InGaO3 (R3c) by DFT-PBE → average volume per atom 11.6 A^3/atom; vs experiment: InGaO3 (P63/mmc): volume = 11.42 Å³/atom (diffraction)
VInC2 (P3m1), P3m1 ordered phase, 40% dissimilar pairs by SevenNet-l3i5 (machine-learned potential) → average volume per atom 13.9 A^3/atom